AlTaO4 in P-4m2
functional: GW (G0W0@PBE)
calculated band gap: 4.64 eV

cubic PbCs2F6 in Fm-3m, cubic
functional: r²SCAN
remark: doubtful
hole mass (harmonic mean over directions): 6.059 m_e

monoclinic ordered In0.25Ga0.25Al0.5Sb in Cm, monoclinic, uniaxial strain ε = -0.5% along [001]
functional: GGA-PBEsol
volume: 30.1 Å³/atom

cubic ordered Cd0.5Zn0.5Ga2O4 in F-43m, cubic, at 10 GPa
functional: GGA-PBEsol
calculated smallest direct gap: 2.307 eV

tetragonal Ti2SnN2O in I4mm, tetragonal
functional: GGA-PBEsol
density: 5.641 g/cm³
mean distance to the nearest neighbour: 2.059 Å
lattice constant a: 2.940 Å
lattice constant c: 17.61 Å
mean distance from the Sn site to its 6 nearest neighbours: 2.527 Å

monoclinic Co3Rh2Ir in Cm, monoclinic
functional: PET-OMat-S (machine-learned potential)
remark: without LO-TO splitting
highest zone-center phonon frequency: 259 cm-1

rhombohedral Ga2InYO6 in R3, rhombohedral
functional: LDA (VWN)
remark: doubtful
hole mass (harmonic mean over directions): 3.072 m_e

tetragonal cesium superoxide in I4/mmm, tetragonal, biaxial ε∥ = -3.6%, (001) plane
functional: LDA
volume: 19.5 Å³/atom
lab value: unstrained CsO2 (I4/mmm): volume 24.55 Å³/atom (diffraction)

orthorhombic IrNb in Pmma, orthorhombic, fixed WIr cell
functional: GGA-PBE
density of states within about 0.2 eV of the Fermi level: 0.925 states/eV per atom

PbZrO3 in Amm2
functional: GLLB-SC
mean electron effective mass: 0.41 m_e

rhombohedral copper gallium oxide in R3m, rhombohedral
functional: r²SCAN
density of states within about 0.2 eV of the Fermi level: 0.362 states/eV per atom
mean Fermi velocity: 1.705 10⁵ m/s

KScTi2O6 in I-42m, at 6 GPa
functional: GGA-PBEsol
mean electron effective mass: 1.24 m_e

rhombohedral CdPbSeTe in R3m, rhombohedral
functional: PET-OMat-S (machine-learned potential)
remark: without LO-TO splitting
highest zone-center phonon frequency: 126 cm-1

L12 Pt3Cd
functional: MACE-MPA-0 (machine-learned potential)
volume: 16.5 Å³/atom

hexagonal ordered Ge0.75Si0.25 in P-6m2, hexagonal
functional: LDA
volume: 21.8 Å³/atom

trigonal ordered In0.5Al0.5AsN2 in P3m1, trigonal
functional: GGA-PBE
volume: 14.1 Å³/atom

trigonal Cd4As2S in P3m1, trigonal, biaxial ε∥ = -1%, (0001) plane
functional: GGA-PBEsol
volume: 28.2 Å³/atom

rhombohedral lithium hexafluorovanadate(III) in R-3, rhombohedral
functional: GGA-PBE
lattice constant a: 8.614 Å
lattice constant c: 10.15 Å
density: 2.837 g/cm³
mean distance to the nearest neighbour: 1.939 Å

orthorhombic AlGaInP3 in Imm2, orthorhombic, +3% biaxial strain parallel to (001), zero out-of-plane strain
functional: PBE0@PBE
calculated band gap: 2.37 eV

orthorhombic silver gallium oxide in Cmmm, orthorhombic
functional: SevenNet-l3i5 (machine-learned potential)
remark: without LO-TO splitting
highest zone-center phonon frequency: 612 cm-1
lab value: AgGaO2 (3-layer polytype, R-3m): highest zone-centre phonon 674 cm⁻¹ (powder, Raman)

orthorhombic ordered Hf0.5Ti0.5NbO4 in Cmm2, orthorhombic, biaxial ε∥ = +3%, (010) plane
functional: GGA-PBEsol
net magnetic moment: 0.16 μB/atom

monoclinic PtTiSe4 in C2/m, monoclinic
functional: r2SCAN+rVV10
calculated band gap: 0.00 eV

marcasite-type nickel diantimonide, biaxial ε∥ = +1.6%, (010) plane
functional: LDA
density of states within about 0.2 eV of the Fermi level: 0.428 states/eV per atom

cubic TiAlSnLaO6 in F-43m, cubic, uniaxial strain ε = +1% along [111]
functional: MACE-MPA-0+D3(BJ) (machine-learned potential)
energy relative to the unstrained cell: 1.005 meV/atom
uniaxial stress, positive in tension: 2.888 GPa

orthorhombic Ta2TiSi6 in C222, orthorhombic, uniaxial strain ε = -1% along [010]
functional: GGA-PBEsol
calculated band gap: 0.00 eV

Ag3Cu3Sn2 in Pmm2
functional: PET-OMat-S (machine-learned potential)
remark: without LO-TO splitting
highest zone-center phonon frequency: 176 cm-1

rhombohedral Nb3Ru2N5 in R-3m, rhombohedral
functional: r2SCAN+D3(BJ)-ATM
remark: doubtful: it includes the strain energy of another functional's geometry
formation energy: -0.53 eV/atom

hexagonal Ga6Ir6Mg in P6/mmm, hexagonal
functional: SCAN
density of states within about 0.4 eV of the Fermi level: 0.618 states/eV per atom

α-germanium telluride in R3m, rhombohedral
functional: rev-vdW-DF2
lowest optical phonon at the zone centre (negative if imaginary): 86.42 cm⁻¹

hexagonal TaGe in P63/mmc, hexagonal
functional: optB88-vdW
calculated band gap: 0.00 eV

2H-SiC in P63mc, started as wurtzite
functional: non-SCC DFTB (tight binding)
shear modulus (Hill average): 186.9 GPa
Young's modulus (Hill average): 424.7 GPa
elastic constant C11: 464.7 GPa
elastic constant C12: 83.03 GPa
elastic constant C13: 37.75 GPa
elastic constant C33: 505.7 GPa
lab value: SiC (hexagonal (α)): shear modulus 192 GPa (ceramic, 293 K, high purity, hot-pressed powder); SiC (phase not stated): Young's modulus 430 GPa

Mo2NbN3 in P-6, -1.5% uniaxial strain along [0001]
functional: r²SCAN
volume: 11.0 Å³/atom